First-principles data

Within RPA, tetragonal Mn2Sb [No. 129] (at the r²SCAN equilibrium geometry) (remark: from α-Mn) is found to have a formation energy per atom of -0.24 eV atom⁻¹. When it is measured, the formation enthalpy is -7.8 kcal/mol (298 K).
CeSi [No. 62] was studied in r2SCAN+rVV10, where its Ce spin moment equals 1.03 μ_B.
stibnite Sb2S3 [Pnma] was studied in r2SCANh, where its a equals 11.820 Å, its lattice constant b equals 3.828 Å and its c-axis lattice parameter equals 11.452 Å. When it is measured, a = 11.282, b = 3.83, c = 11.225 Å (diffraction, on the paper's own axes).
inverse spinel Fe2CuO4 [No. 74] was studied in HSE06+D3 (remark: D3 may have made this false), where its calculated smallest direct band-gap energy Eg,dir equals 2.59 eV.
Within LAK, Ag2Sc [No. 139] is found to have an average volume per atom of 19.9 Å³ per atom.
Within PBE+D3, Dy-211 (CuDy2BaO5) is found to have a high-frequency dielectric constant of 6.55.
GaTb4SbS9 [No. 41] was studied in r2SCAN+rVV10, where its a equals 13.485 Å, its lattice constant b equals 13.820 Å and its c-axis lattice parameter equals 14.037 Å. As measured, it has a = 13.53, b = 13.85, c = 14.05 Å (293 K, diffraction, on the paper's own axes).
Within BLYP, chalcostibite CuSbS2 [No. 62] is found to have an a of 6.330 Å, a lattice constant b of 3.934 Å and a c-axis lattice parameter of 15.462 Å. In the lab, it shows a = 6.018, b = 3.796, c = 14.495 Å (diffraction, on the paper's own axes).
Within r2SCAN, TaCl3 [No. 12] is found to have an average volume per atom of 24.4 Å³ per atom. When TaCl3 (Fd-3m) is measured, the volume is 41.17 Å³/atom (diffraction).
Within r2SCAN+D3, C14 Fe2Ta is found to have a formation energy per atom of -0.09 eV atom⁻¹. In the lab, Fe2Ta (P63/mmc) shows a formation enthalpy of -13.8 kcal/mol (298 K).
Within PBEsol, C15 Laves phase V2Ta is found to have an isotropic modulus of rigidity of 36.7 GPa, an orientation-averaged Young's modulus of 104 GPa, an isotropic Poisson ratio ν of 0.418, a C11 of 274 GPa, a C12 of 181 GPa and a C13 of 181 GPa. Experimentally, it has a shear modulus of 47.8 GPa (10 K, resonant ultrasound spectroscopy) and a Poisson's ratio of 0.375 (300 K, resonant ultrasound spectroscopy). Experimentally, V2Ta (alloy, Im-3m) has a Young's modulus of 143.8 GPa (295 K, resonant ultrasound spectroscopy).
RhAs3 [Im-3] was studied in B3LYP, where its C33 equals 226 GPa, its C44 equals 76.8 GPa and its C66 equals 76.8 GPa.